monoclinic WRh2MnO8 (P2/m, No. 10)
functional: DFT (PBEsol)
remark: doubtful: it relaxed to a cell whose proportions differ from the given one's by over 8%
average DOS within approximately ±0.4 eV of the Fermi level: 0.451 states/eV per atom
spin polarization near the Fermi level: 13.35 %
maximum local spin moment: 2.522 Bohr magnetons

trigonal Zr3S3Se2Te (P3m1, No. 156), biaxial ε∥ = -1.6%, (0001) plane
functional: TM
average DOS within approximately ±0.2 eV of the Fermi level: 0.205 states/eV per atom

IrGe4 (P3121), -1% uniaxial strain along [11-20]
functional: hybrid DFT (HSE06)
computed electronic band gap: 0.00 eV

ilmenite TiCdO3, under 4 GPa
functional: DFT (r2SCAN)
atomic volume: 11.6 Å^3/atom
experimental value: TiCdO3 (R-3) at ambient pressure: volume = 11.85 Å³/atom (diffraction)